trigonal VTe2 in P-3m1 / r2SCAN+rVV10 / density: 6.57 g/cm^3 / E_hull (compound itself excluded from the hull): 105 meV/atom / cohesive energy: 3.73 eV per atom / electronic DOS g(E_F): 0.57 per eV per atom
ScTaGe in P4/nmm / DFT (r2SCAN) / maximum local magnetic moment: 0.25 μB / magnetisation μ_0M: 0.12 T / modulus of the electron spin polarization P(E_F): 24 % / magnetic energy difference ΔE = E_other − E_FM (lowest-energy other order): 7 meV per magnetic atom
SnGe3Te4 in R3m, (10-11) surface / DFT (r2SCAN) / surface energy σ: 0.22 J m-2
triclinic Ga18GdB5N24 in P1 / DFT (r2SCAN) (remark: the magnetic order is undecided) / maximum local magnetic moment: 6.80 μB / magnetisation μ_0M: 0.16 T / magnetic energy difference ΔE = E_other − E_FM (lowest-energy other order): 0.0 meV per magnetic atom
tetragonal TaGe2 in I4/mmm / DFT (r2SCAN) / E_hull (compound itself excluded from the hull): 77 meV/atom / electronic DOS g(E_F): 0.25 per eV per atom
rhombohedral Ac2B15 in R-3m / DFT (r2SCAN) / compression modulus: 168 GPa
orthorhombic Na2SiO3 in Pnma, Na interstitial (Na_i) / DFT (r2SCAN) / binding energy of an extra sodium atom to the host lattice: -1.67 eV / insertion voltage for a single Na atom: -1.67 V / change in cell volume induced by one extra sodium atom: 67.8 Å³
cubic AlGaCo2 in Fm-3m / DFT (r2SCAN) / density: 7.73 g/cm^3 / E_hull (compound itself excluded from the hull): 2 meV/atom / cohesive energy: 4.32 eV per atom / electronic DOS g(E_F): 0.21 per eV per atom
CaSiF6 in P63/m / DFT (r2SCAN) / compression modulus: 20 GPa
orthorhombic AlNdCaO4 in Pnma / hybrid DFT (HSE06) / density: 4.47 g/cm^3 / E_hull (compound itself excluded from the hull): 2 meV/atom; vs expt.: AlNdCaO4 (K2NiF4 type, I4/mmm): density 5.52 g/cm³
trigonal Pb2TeO6(0001) slab in P312 / DFT (r2SCAN) / E_vac − E_VBM: 5.99 eV
tetragonal CaLi2SiO4(001) slab in I-42m / DFT (r2SCAN) / E_vac − E_VBM: 5.09 eV
rhombohedral IrRu3Y2(02-21) slab in R-3m / DFT (r2SCAN) / surface energy σ: 2.04 J m-2
Zr2InCSb in R3m / DFT (r2SCAN) / V/N: 20.0 Å3/atom
orthorhombic Ni3B in Pnma / r2SCAN+rVV10 / formation energy: -0.25 eV per atom; vs expt.: formation enthalpy -88.9 kJ/mol (orthorhombic, 298 K)
MgWN2 in P63/mmc / DFT (r2SCAN) / density: 10.13 g/cm^3 / E_hull (compound itself excluded from the hull): -198 meV/atom / cohesive energy: 5.89 eV per atom
monoclinic MoWO6(001) slab in P21 / r2SCAN+U+rVV10 (remark: may be polar) / surface energy σ: 1.83 J m-2
zinc blende MgS, face: (1 1 0) / r2SCAN+rVV10 / surface energy of the most stable (110) termination: 0.77 J m-2
monoclinic Zr3HfSr2Ba2O12 in Pc / DFT (r2SCAN) / formation energy: -3.60 eV per atom
tetragonal ZnThAsN in P4/nmm / r2SCAN+rVV10 / formation energy: -1.34 eV per atom
Ta28O33 in Amm2 / DFT (r2SCAN) / density: 12.39 g/cm^3 / E_hull (compound itself excluded from the hull): 83 meV/atom / cohesive energy: 7.47 eV per atom / electronic DOS g(E_F): 0.22 per eV per atom
tetragonal Ta2MgO6 in I41/amd / hybrid DFT (HSE06) / computed electronic band gap: 4.09 eV; vs expt.: Ta2MgO6 (P42/mnm): optical gap 4.28 eV (at an unstated temperature, from the absorption edge in transmission, on a single crystal)
monoclinic TaAcO4 in P2/c / DFT (r2SCAN) / net spin moment: 0.00 μB per atom
rhombohedral La2BaO4 in R3m / hybrid DFT (HSE06) / formation energy: -3.21 eV per atom